DFT results

At the PBE level, SnSSe in Cc (-0.8% uniaxial strain along [010]) shows a harmonic average of the effective mass of holes over crystal directions of 0.929 m_0.

According to PBE, ZnTiBi2 in P3m1, trigonal (under biaxial strain of -1.2% in the (0001) plane) has a cell volume per atom of 31 A^3/atom.

According to PBEsol, m-zirconia has a cell parameter a of 5.128 Å, a lattice constant b of 5.212 Å, a unit cell dimension c of 5.296 Å, a theoretical density of 5.864 g/cc, a mean distance to the closest neighbouring atom of 2.083 Å and a conventional unit cell angle β of 99.61 °. Experimentally, ZrO2 (P21/c) has a = 5.151, b = 5.212, c = 5.317 Å (high-resolution neutron powder diffraction, on the paper's own axes) and a density of 5.69 g/cm³ (baddeleyite).

At the PBEsol level, CsLiCu2Cl6 in I-4m2 (at 1.5 GPa) shows a D(E) averaged from about 0.2 eV below to about 0.2 eV above E_F of 0.198 states/eV per atom.

According to PET-OMat-S (machine-learned potential), MgGeN2 in Ima2 has a lowest optical phonon frequency at Γ (imaginary shown as negative) of -236.3 1/cm.

According to PET-OMat-S (machine-learned potential), VTiTaC3 in I4mm, tetragonal (under biaxial strain of +0.8% in the (001) plane) has a strain energy per atom of 2.590 meV/atom and a direction-averaged in-plane stress σ_ip (positive for tension) of 4.986 GPa.

According to MACE-MPA-0 (machine-learned potential), tetragonal strontium hafnate in I4/mcm, tetragonal has a cell volume per atom of 14 A^3/atom.

At the PBE level, Pb3Si in R3m (remark: without LO-TO splitting) shows a highest Γ-point phonon frequency of 256 1/cm.

At the PBE level, PbGeO4 in Cmmm, orthorhombic shows a cell volume per atom of 12 A^3/atom.

According to PET-OMat-S (machine-learned potential), silicon carbide in Imm2, orthorhombic (under biaxial strain of -1.5% in the (001) plane) has a strain energy per atom of 6.200 meV/atom and a direction-averaged in-plane stress σ_ip (positive for tension) of -6.005 GPa.

According to PET-OMat-S (machine-learned potential), AsTe in Fm-3m, cubic (under biaxial strain of +0.5% in the (111) plane) has a cell volume per atom of 26 A^3/atom.

According to PBE, PdNiSn2 in Pmn21, orthorhombic has a D(E) averaged from about 0.2 eV below to about 0.2 eV above E_F of 0.264 states/eV per atom.

According to LDA, a free-standing 2D crystal of tin disulfide has an average in-plane Young's modulus of the sheet of 77.01 N/m.

According to PBE, CdCuAl4O8 in F-43m has a largest on-site spin moment of 0.606 μB.

According to PBEsol, Ga3AlN2As2 in Cm, monoclinic has a D(E) averaged from about 0.2 eV below to about 0.2 eV above E_F of 0.142 states/eV per atom.

According to CHGNet 0.3.0 (machine-learned potential), PbSb2O6-type strontium metaantimonate (under biaxial strain of -1.5% in the (0001) plane) has a cell volume per atom of 15 A^3/atom. In experiments on unstrained SrSb2O6 (P-31m), the volume is 14.35 Å³/atom (294 K, diffraction).

At the PBE level, epsilon-zirconium dihydride in I4/mmm, tetragonal shows an elastic stiffness c13 of 106.8 GPa, an elastic stiffness c33 of 150.9 GPa, an elastic stiffness c44 of 31.62 GPa, an isotropic Poisson ratio (VRH) of 0.396, a polycrystalline P-wave velocity of 5.537 km/s and a transverse elastic wave velocity in the polycrystal of 2.301 km/s.

At the PET-MAD-S 1.6 (machine-learned potential) level, SnSi2Ge3 in P3m1, trigonal (remark: without LO-TO splitting) shows a highest Γ-point phonon frequency of 402 1/cm.

According to r2SCAN, ordered Cd1.5Zn1.5P2 in P-42m, tetragonal (remark: doubtful) has a D(E) averaged from about 0.2 eV below to about 0.2 eV above E_F of 0.057 states/eV per atom.

According to HSE06, BaPbSn2O6 in I4mm has a theoretical smallest direct gap of 2.706 eV.

At the PET-OMat-S (machine-learned potential) level, RuCuAl2 in P4/mmm, tetragonal ((100)-plane biaxial strain: -3%, cell clamped out of plane) shows a strain energy per atom of 28.76 meV/atom and a direction-averaged in-plane stress σ_ip (positive for tension) of -12.35 GPa.

According to PBE, LaAlO3 in P63/mmc has an energy difference ΔE with respect to the Pm-3m phase of 212.9 meV/atom.

According to r2SCANh, Mg3CdZn4O8 in Pm, monoclinic (+1% uniaxial strain parallel to [001]) has a theoretical electronic band gap of 2.2 eV.

At the AM05 level, CdSnO3 in C2/m (-3% biaxial strain in the (010) plane) shows a theoretical electronic band gap of 0.3 eV. When unstrained CdSnO3 (Pnma) is measured, the band gap is 3.0 eV (powder).